Calculated properties

formula; space group; case; experimental value; theory; result
BaNb2O6; Pbam; -; -; r2SCANh; magnetization M 0.0 Bohr magnetons per atom
tetragonal barium silver oxide (BaAg2O2); I41/amd, tetragonal; -; -; r²SCAN; calculated E_g 2.2 eV
cubic cesium niobium nitride (CsNbN2); Fd-3m, cubic; -; -; G0W0@r2SCAN (with r2SCAN's spin-orbit coupling added); "calculated min. direct gap (G0W0, incl. SOC) 2.68 eV; calculated offset of the smallest direct gap above the band gap in G0W0 with SOC 0.00 eV"
orthorhombic InCdON; Pca21, orthorhombic; -; -; HSE06; ΔH_f -0.5 eV atom⁻¹
rhombohedral GeS2; R-3m, rhombohedral; -; GeS2 (I-42d): volume = 22.88 Å³/atom (diffraction); r2SCAN+rVV10; mean atomic volume 20 Å3/atom
wurtzite BeO; P63mc, hexagonal; carriers: electrons; -; PBEsol, with HSE06's band energies; "acoustic-mode share of the resistance to electron transport, to the nearest 5 percent 50 %; n-type density-of-states effective mass from HSE06 bands 0.59 m₀"
rhombohedral ZrLi2TeO6; R3, rhombohedral; -; -; r²SCAN; ΔH_f -2.3 eV atom⁻¹
rhombohedral Bi2GeTe4; R-3m, rhombohedral; -; -; strained cells' levels (r2SCAN, without spin-orbit coupling); hole deformation potential 4.8 eV